First-principles data

Co<sub>11</sub>Si<sub>5</sub> [Pm-3m]; r2SCAN; formation energy -0.30 eV/atom
Mn<sub>2</sub>CoIn [F-43m]; RPA@PBEsol (remark: doubtful: it includes the strain energy of another functional's geometry); formation energy 0.04 eV/atom
AgAuNiBi [P3m1]; PBEsol; formation energy 0.32 eV/atom
Rb<sub>2</sub>SnBr<sub>2</sub>I<sub>2</sub> [I4/mmm]; PBEsol; formation energy -1.35 eV/atom
Mn<sub>2</sub>Ru<sub>2</sub>PdPt<sub>5</sub>Ni<sub>6</sub> [Fmm2]; PBEsol; formation energy -0.06 eV/atom
La<sub>3</sub>RhTe<sub>2</sub> [I4/mmm]; HSE06; formation energy -1.47 eV/atom
Sn2W2S3Se5 [P3m1]; rev-vdW-DF2; formation energy -0.31 eV/atom
Ti<sub>7</sub>Cu [I4/mmm]; PBEsol; formation energy 0.02 eV/atom
FeVSb2O8F2 [P-1]; PBEsol; formation energy -1.61 eV/atom
chalcopyrite AuInTe<sub>2</sub>; optB86b-vdW (remark: doubtful: it includes the strain energy of another functional's geometry); formation energy -0.14 eV/atom
CaNi<sub>2</sub>Sb<sub>2</sub> [I4/mmm]; HSE06 (remark: doubtful: it includes the strain energy of another functional's geometry); formation energy -0.57 eV/atom
TaNbN<sub>2</sub> [Pm], Pm configuration, 33% heteroatomic pairs; SevenNet-0 (machine-learned potential); formation energy -0.94 eV/atom
C<sub>7</sub>H<sub>6</sub>N<sub>4</sub>Te [P-1]; MS-PBEl (remark: doubtful: it includes the strain energy of another functional's geometry); formation energy 0.16 eV/atom
Sn<sub>5</sub>C<sub>2</sub>Si<sub>3</sub> [Imm2]; r2SCAN; formation energy 0.81 eV/atom
In<sub>3</sub>S<sub>4</sub> [C2/m]; rVV10; formation energy -0.59 eV/atom
KNbO<sub>3</sub> [P4mm]; PBEsol; formation energy -2.64 eV/atom [lab value: KNbO3 (orthorhombic perovskite, Amm2): formation enthalpy = -1336 kJ/mol, or -2.769 eV/atom (powder, 298 K, oxide melt solution calorimetry with thermochemical cycle)]
CuNi<sub>5</sub>Mn<sub>2</sub> [I4/mmm]; PBEsol; formation energy -0.06 eV/atom
SrCuAs [I4<sub>1</sub>md]; PET-OMat-S (machine-learned potential); formation energy -0.76 eV/atom
Ga2B4As3Sb3 [P3m1]; PBEsol; formation energy 0.16 eV/atom
BeAg2SiS4 [C2], C2 order; MS1 (remark: doubtful: it includes the strain energy of another functional's geometry); formation energy -0.47 eV/atom
Hf<sub>6</sub>CSb [R-3]; r2SCAN; formation energy -0.42 eV/atom
Mg<sub>2</sub>ScZn [I4/mmm]; r2SCAN+rVV10 (remark: doubtful: it includes the strain energy of another functional's geometry); formation energy -0.20 eV/atom
Co2InGe [Fm-3m]; PBEsol; formation energy 0.04 eV/atom
ScHfIn<sub>4</sub> [F-43m]; r2SCAN; formation energy -0.09 eV/atom
Ti<sub>4</sub>ZrFe<sub>5</sub> [P4/mmm]; MS-PBEl (remark: doubtful: it includes the strain energy of another functional's geometry); formation energy -0.38 eV/atom
CsLiOsO<sub>4</sub> [I-4]; MACE-MPA-0 (machine-learned potential); formation energy -1.53 eV/atom
PtCuGaMg [F-43m]; HSE06; formation energy -0.59 eV/atom
ZrIr<sub>3</sub>Ge<sub>2</sub>Si<sub>2</sub> [Pm]; LDA (remark: doubtful: it includes the strain energy of another functional's geometry); formation energy -0.41 eV/atom
YCo<sub>3</sub> [R-3m]; LDA (remark: doubtful: it includes the strain energy of another functional's geometry); formation energy -0.13 eV/atom
TiNb<sub>2</sub>Ru<sub>4</sub>Al [R-3m], R-3m configuration, 50% heteroatomic pairs; SG4 (remark: doubtful: it includes the strain energy of another functional's geometry); formation energy -0.54 eV/atom
MgZnLa<sub>2</sub>Al<sub>2</sub> [Immm]; r2SCAN; formation energy -0.32 eV/atom
Ti<sub>4</sub>CrMoNi<sub>2</sub> [P4/mmm]; OFR2; formation energy -0.24 eV/atom